WMoN2 (space group P3m1) by PBEsol (remark: without LO-TO splitting) => highest zone-center phonon 745 cm-1
tetragonal Ni3Co3Fe2 (space group P-4m2, no. 115), Pd_Ni center (next to 4 Co, 4 Fe and 4 Ni), x_Pd = 16.7% by PBEsol => lattice constant a 3.556 Å, lattice constant c 6.902 Å, mean distance from the doped site to its 12 nearest neighbours 2.525 Å, change in volume per atom 3.141 %
3R-CuYO2, Mg_Cu center, 1 out of 7 by PBEsol => net spin moment of the cell 0.926 μB, largest spin moment on one atom 0.036 μB
(0001) C40 tungsten disilicide surface, film thickness 8.8 Å by HSE06 => work function 4.3 eV [experiment: WSi2 (I4/mmm): work function = 4.7 eV (300 K)]
hexagonal Zn5Ca (space group P6/mmm, no. 191) by r2SCAN (remark: doubtful) => density of states within about 0.4 eV of the Fermi level 0.311 states/eV per atom
(010) α-tin monosulfide surface (space group Pnma, no. 62), film thickness 4.0 Å by PBE => mean distance to the nearest neighbour 2.556 Å, distance between the film's outermost nuclei 1.805 Å, shortest distance between two atoms 2.556 Å
(010) monoclinic Cd2Pb3Se5 surface (space group C2/m, no. 12), film thickness 9.0 Å by HSEsol => calculated band gap 1.6 eV
K3BiO3 (space group P213) by PBEsol => elastic constant C44 10.54 GPa, Poisson's ratio (Hill average) 0.284
(11-20) rhombohedral Al4CuIr surface (space group R-3m, no. 166), film thickness 8.3 Å by r2SCAN (remark: doubtful: it includes the strain energy of another functional's geometry) => surface energy 1.5 J/m2
monoclinic Ti2ZrHf2S10 (space group C2, no. 5), sheet, 2L by rev-vdW-DF2 => calculated band gap 0.5 eV
spinel GeFe2O4 by RPBE => density of states within about 0.4 eV of the Fermi level 0.453 states/eV per atom, spin polarisation near the Fermi level -99.12 %, largest spin moment on one atom 3.522 μB [experiment: ordered moment = 3 μB (for Fe, give or take 0.1, in a non-coplanar order with six propagation vectors, by neutron diffraction, on a single crystal)]
Hf3ZrO8 (space group I-42m), neutral Zr-on-Hf antisite (site 1 of 2), 24-atom cell, from the pure elements by MACE-MPA-0+D3(BJ) (machine-learned potential) => formation energy 0.6 eV
(110) tetragonal NiCoSi4 surface (space group I41/amd, no. 141), film thickness 7.6 Å by PBEsol => surface energy 1.8 J/m2
GeCrTe3, neutral Cr vacancy in a sheet, 30-atom cell, from the pure elements by PBEsol => formation energy 1.9 eV
tantalum digermanide (TaGe2), (0001) film, with a thickness of about 9 Å by PBEsol => lattice constant a 4.944 Å, lattice constant b 8.563 Å, mean distance to the nearest neighbour 2.613 Å, height between the outermost atoms 7.097 Å
Janus SnSSe (space group P3m1, no. 156), P_S center, 1 out of 9 by PBE+D3(BJ) => substitution energy 1.8 eV
tetragonal Ni2La3B2N3 (space group I4/mmm, no. 139) by PET-OMat-S (machine-learned potential) => formation energy -1.1 eV/atom
3C-gallium phosphide by LDA => calculated band gap 1.4 eV [experiment: band gap = 2.24 eV (300 K)]
rhombohedral GeBi2Te4 (space group R3m, no. 160) by rVV10 (remark: without LO-TO splitting) => highest zone-center phonon 159 cm-1 [experiment: GeBi2Te4 (R-3m): highest zone-centre phonon = 159.8 cm⁻¹ (single crystal, 4 K, Raman scattering)]
AlGaO3, Sn_Ga center in a sheet, 1 out of 7 by PBEsol (remark: doubtful: the moment doesn't fit the electron count, so bands are partly filled on this k-mesh) => net spin moment of the cell 0.778 μB, largest spin moment on one atom 0.137 μB
trigonal potassium oxide (K2O) (space group P-3, no. 147), (0001)-oriented surface, film thickness 13.6 Å by SevenNet-0 (machine-learned potential) => surface energy -0.2 J/m2
LiBiO3 (space group R-3c), (11-20) surface, 8.2 Å film by PBE => ionization potential 7.2 eV
TiGeSi2O8 (space group Immm), neutral Ti-on-Si antisite, 36-atom cell, from the pure elements by r2SCAN => formation energy -1.0 eV
Zn2SeTe (space group P3m1), (11-20) surface, 8.3 Å film by PBE => ionization potential 5.5 eV